First-principles data

Compound; Space group; Case; experiment; Method; Remark; Result
cubic Al1 Hf1 Ni1 Ru1; #216; -; -; hybrid DFT (HSE06); without LO-TO splitting; highest phonon wavenumber at q = 0 (without LO–TO splitting) 280 cm^-1
Li3Au3H4F2; Cm; -; -; hybrid DFT (HSE06); -; "crystallographic density D_x 7.663 g/cm^3; mean NN distance 1.729 Å; lattice parameter along the a axis 5.600 Å; b 9.534 Å; lattice parameter c 5.596 Å; β (conventional cell) 108.5 deg"
V2CuGa; P4/mmm; -; -; DFT (LDA); -; "density of states within about 0.2 eV of the Fermi energy 0.887 states/eV per atom; mean Fermi velocity ⟨v_F⟩ 3.158 10⁵ m/s"
cubic CsCdCl3; Pm-3m; +4.5% biaxial strain in the (001) plane; -; BLYP; without LO-TO splitting; highest phonon wavenumber at q = 0 (without LO–TO splitting) 229 cm^-1
La2RhPtGa6; Amm2; -; -; DFT (PBEsol); -; average volume per atom 19.5 Å^3/atom
monoclinic As1 Br2 Cd3 Cl1; #6; -; -; DFT (r2SCAN); -; electron effective mass m* 0.19 mₑ
hexagonal Be1 Bi1 Na1; #194; -; -; DFT (PBEsol); without LO-TO splitting; highest phonon wavenumber at q = 0 (without LO–TO splitting) 488 cm^-1
B2NP; P-4m2; -3% biaxial strain in the (110) plane; -; GFN1-xTB (tight binding); -; "total energy per atom referenced to zero strain 25.99 meV atom⁻¹; average in-plane stress (tensile positive) -16.49 GPa"
tetragonal Al3 Ga2 In1 P6; #115; -; -; LAK; -; average volume per atom 21.7 Å^3/atom
monoclinic S2 Se1 Te3 Zn6; #8; -; -; DFT (r2SCAN); without LO-TO splitting; highest phonon wavenumber at q = 0 (without LO–TO splitting) 303 cm^-1
monoclinic Cd2 S1 Se1 Te2 Zn2; #6; -; -; TPSSh; -; calculated energy gap 0.94 eV
tetragonal As2 Cd1 Mg1 Rb2; #115; -; -; DFT (r2SCAN); -; hole effective mass (harmonic mean over directions) 0.517 mₑ
LaAuZnGa2; I-4m2; -; -; DFT (PBEsol); -; frequency of the lowest Γ-point optical mode (negative values denote imaginary frequencies) 35.80 cm^-1
triclinic cupric tungstate; #2; -; ordered moment = 0.67 μB (triclinic cuproscheelite, for Cu); hybrid DFT (HSE06); not the ground state; highest spin moment of any atom 0.781 μB
trigonal N3 Ti2 Y1; #164; -; -; hybrid DFT (HSE06); -; density of states within about 0.2 eV of the Fermi energy 0.275 states/eV per atom
orthorhombic C3 Ca2; #58; -; -; hybrid DFT (HSE06); -; calculated minimum direct band gap 2.759 eV
tetragonal Al2 Ga1 Zr1; #139; -; -; DFT (PBEsol); -; frequency of the lowest Γ-point optical mode (negative values denote imaginary frequencies) 79.22 cm^-1
orthorhombic Ag5 Au1 Hf6; #35; -; -; DFT (LDA); doubtful: it includes the strain energy of another functional's geometry; formation energy -0.22 eV per atom
cubic Ba2 O6 Pd1 Ti1; #225; -; -; DFT (r2SCAN); -; "crystallographic density D_x 6.800 g/cm^3; mean NN distance 2.151 Å; lattice parameter along the a axis 8.004 Å; average of the 6 shortest interatomic distances from the Ti site 1.974 Å"
tetragonal Cu3 Pt1; #139; -; Cu3 Pt1 (Fm-3m): resistivity = 1.8 μΩ cm (298 K, disordered, phonon part only); DFT (PBEsol); -; "e-ph resistivity at room temperature (I ∥ ab) 2.902 μΩ cm; phonon-limited resistivity along the c axis at room temperature 2.550 μΩ cm; electron-phonon coupling parameter 0.101; electronic MFP λ_e (T = 300 K) 35.32 nm"
tetragonal Ge1 O8 Si1 Zr2; #119; (110)-plane biaxial strain: -1%; -; DFT (r2SCAN); -; strain along the (110) plane normal 1.213 %
monoclinic Pt3 Se4 Te2; #12; -; -; DFT (LDA); -; density of states within about 0.4 eV of the Fermi energy 0.333 states/eV per atom
monoclinic Al1 Ni3 Sr1 Zn1; #10; -; -; DFT (PBEsol); -; "density of states within about 0.2 eV of the Fermi energy 0.580 states/eV per atom; G_H 51.28 GPa; VRH Young's modulus 132.1 GPa; orientationally averaged unscreened plasma frequency 4.390 eV; orientation-averaged ρλ product 12.06 10⁻¹⁶ Ω m²; Poisson's ratio ν_H in the Hill approximation 0.288"
monoclinic As3 Cu2 Mg2 P1 Y2; #8; -; -; hybrid DFT (HSE06); -; "hole effective mass (harmonic mean over directions) 0.259 mₑ; mixing energy relative to MgYCuP₂ and MgYCuAs₂ in the P3m1 structure 8.348 meV atom⁻¹"